| compound | symmetry | system | theory | remark | result | measured |
|---|---|---|---|---|---|---|
| Sn2CaSrO6 | Imm2, #44 | - | r2SCAN+D3(BJ) | without LO-TO splitting | highest zone-center phonon 768 cm-1 | - |
| MgCa2O3 | P-3m1, #164 | - | HSE | - | formation energy -2.85 eV/atom | - |
| Ga2Te3 | I41md, #109 | (001) plane strained biaxially by +1.5%, remaining dimensions unchanged | r²SCAN | without LO-TO splitting | highest zone-center phonon 249 cm-1 | - |
| In4P3Te | Pm-3m, #221 | - | SCAN | - | density of states within about 0.4 eV of the Fermi level 0.350 states/eV per atom | - |
| AgCuGe4P6 | Cm, #8 | - | vdW-DF2 | - | density of states within about 0.4 eV of the Fermi level 0.174 states/eV per atom; energy of mixing from CuGe2P3 and AgGe2P3 in the Imm2 structure 7.001 meV/atom | - |
| TaPb2ScO6 | Amm2, #38 | - | r²SCAN | - | hole mass (harmonic mean over directions) 0.619 m_e | - |
| RbLuTe2 | R-3m | - | GGA-PBEsol | - | bulk modulus 31 GPa | - |
| AgNi2In | P63/mmc | on the lattice of MgNi2In | HSE | - | density of states within about 0.2 eV of the Fermi level 0.363 states/eV per atom | - |
| Bi2Ca2Ba3O2 | P-4m2, #115 | in the unit cell of Sr3Ca2Bi2O2 | HSE | - | calculated band gap 0.83 eV | - |
| Ag2RbKCs2Sb2 | Pm, #6 | - | GGA-PBEsol | doubtful | mean electronic relative permittivity 7.223; long-wavelength refractive index (mean over directions) 2.688 | - |
| Na3Fr2Cl5 | C2/m, #12 | - | r²SCAN | - | volume 31.2 Å³/atom | - |
| Cu2Sr2SSeF2 | P4mm, #99 | - | SevenNet-l3i5 (machine-learned potential) | - | elastic constant C44 27.94 GPa; Poisson's ratio (Hill average) 0.309; longitudinal speed of sound in a polycrystal 4.277 km/s; transverse speed of sound in a polycrystal 2.249 km/s; elastic Debye temperature 286.2 K | - |
| AgCsBr2 | R-3m, #166 | - | DD-RSH-CAM | - | calculated smallest direct gap 5.283 eV | - |
| Ga4P2AsSb | I-42m, #121 | - | GFN1-xTB (tight binding) | - | shear modulus (Hill average) 31.50 GPa; Young's modulus (Hill average) 80.96 GPa; elastic constant C11 92.56 GPa; elastic constant C12 49.36 GPa; elastic constant C13 47.62 GPa; elastic constant C33 90.95 GPa | - |
| ZrPdTe4 | P-3m1 | - | r²SCAN | - | density of states within about 0.2 eV of the Fermi level 0.280 states/eV per atom; resistivity times mean free path, ρλ (mean over directions) 55.36 10⁻¹⁶ Ω m²; resistivity times mean free path, ρλ (in the basal plane) 50.78 10⁻¹⁶ Ω m²; resistivity times mean free path, ρλ (along c) 67.55 10⁻¹⁶ Ω m² | - |
| ThCr2Si2-type Ir2GdSi2 | - | biaxial ε_∥ = -2%, (001) plane | HSE | - | volume 16.0 Å³/atom | - |
| GaHf2N | P63/mmc, #194 | - | HISS | without LO-TO splitting | highest zone-center phonon 555 cm-1 | - |
| BeSe | P4/nmm, #129 | uniaxial strain ε = -1% along [100] | r2SCAN+D3(BJ) | without LO-TO splitting | highest zone-center phonon 624 cm-1 | BeSe (F-43m): highest zone-centre phonon 501 cm⁻¹ (film, Raman scattering) |
| MgLiKS2 | I-4m2, #119 | - | LDA | - | formation energy -1.46 eV/atom | - |
| AlYSe3 | R3m, #160 | in the unit cell of BiAlSe3 | HSE06+D3 | - | calculated band gap 2.12 eV | - |
| MgHe2TiF6 | Fm-3m | - | LDA | without LO-TO splitting | highest zone-center phonon 689 cm-1 | - |
| Bi2GaBaLi | I-4m2, #119 | in the unit cell of LiBaAlBi2 | r²SCAN | - | mean distance to the nearest neighbour 3.033 Å; mean distance from the Ga site to its 8 nearest neighbours 3.024 Å | - |
| B2AsP | P-4m2, #115 | - | LDA | - | volume 12.2 Å³/atom | - |
| ZnAu2Ni | P4/mmm, #123 | - | HSE | - | lowest optical phonon at the zone centre (negative if imaginary) 73.21 cm⁻¹ | - |
| Ni4SiAs3 | P-6m2 | - | r²SCAN | - | calculated band gap 0.00 eV | - |
| LiCo5 | P4/mmm, #123 | - | HSEsol | - | density of states within about 0.2 eV of the Fermi level 0.468 states/eV per atom; spin polarisation near the Fermi level -57.50 %; largest spin moment on one atom 1.997 μB | - |
| Hg3MgS4 | P-4m2, #115 | - | GGA-PBEsol | without LO-TO splitting | highest zone-center phonon 344 cm-1 | - |
| CuCoBa4O6 | C2/m, #12 | - | r²SCAN | - | highest zone-centre vibration of the computed cell 612.0 cm⁻¹; largest spin moment on one atom 1.685 μB | - |
| InHOSe | P21/m | - | CAM-B3LYP | - | calculated band gap 4.37 eV | - |
| Ga5InSb6 | P3m1, #156 | biaxial ε_∥ = -1%, (10-10) plane | PET-OMat-S (machine-learned potential) | - | lowest optical phonon at the zone centre (negative if imaginary) 24.65 cm⁻¹ | - |
| inverse spinel SnCd2O4 | Imma, #74 | - | GGA-PBEsol | - | volume 13.9 Å³/atom | SnCd2O4 (Pbam): volume 12.51 Å³/atom (diffraction) |
| InP | P63/mmc | at 2 GPa | GGA-PBEsol | without LO-TO splitting | highest zone-center phonon 257 cm-1 | InP (zinc blende (B3), F-43m) at ambient pressure: highest zone-centre phonon 306.9 cm⁻¹ (confocal micro-Raman) |